crystal; symmetry; case; functional; remark; result; expt.
InAgO; P4/mmm; with the lattice vectors of InNaO; PBE; -; "density of states within about 0.2 eV of the Fermi energy 0.202 states/eV per atom; mean magnitude of the group velocity on the Fermi surface 5.866 10⁵ m/s"; -
IrNiSi4; R-3m; -; LDA; doubtful: it includes the strain energy of another functional's geometry; ΔEf -0.49 eV atom⁻¹; -
LaCrO2S; P4/mmm; -; PBE; not the ground state; "density of states within about 0.2 eV of the Fermi energy 0.357 states/eV per atom; degree of spin polarisation around EF 91.90 %"; -
Eu4IrCd; F-43m; -; PBE+U; -; largest single-site spin moment (m_max) 6.810 Bohr magnetons; -
NaS; P-62m; at 6 GPa; PET-OMat-S (machine-learned potential); -; enthalpy relative to the P63/mmc phase 23.43 meV atom⁻¹; -
Hf3Cu4As2; P-62m; -; PET-OMAD-S (machine-learned potential); -; "G_VRH 56.13 GPa; modulus of elasticity (Hill average) 148.9 GPa; single-crystal elastic constant C11 200.8 GPa; single-crystal elastic constant C12 97.50 GPa; single-crystal elastic constant C13 124.7 GPa; single-crystal elastic constant C33 191.4 GPa"; -
Pb3Cd3Sb2WO14; P321; -; PBE; -; directionally averaged hole effective mass (harmonic mean) 2.191 m_e; -
HfSnSi2O8; I-4m2; -; PBEsol; -; me* 0.40 m_e; -
Mo; Im-3m; at 4 GPa; PBEsol; -; "a-axis lattice constant 3.116 angstrom; mass per unit volume 10.53 g/cm3; average nearest-neighbour interatomic distance 2.699 angstrom; shortest bond length from Mo to its first coordination sphere 2.699 angstrom; longest Mo–X distance (X = first-shell neighbor) 2.699 angstrom; ΔV/V -1.378 %"; "Mo (Im-3m) at ambient pressure: density 10220 kg/m³, or 10.22 g/cm³ (>99% pure); Mo (bcc, Im-3m) at ambient pressure: a = 3.15 Å (298 K)"
wurtzite BAs; -; -; HSE06; -; calculated direct band gap 2.919 eV; BAs (zinc blende, F-43m): smallest direct gap 4.12 eV (300 K, spectroscopic ellipsometry)
ordered Sc0.5Al0.5N; R-3m; -; HSE06; -; calculated direct band gap 3.906 eV; -
Co2AuNiAs2; P-62m; -; PET-OMat-S (machine-learned potential); -; atomic volume 14.0 Å³/atom; -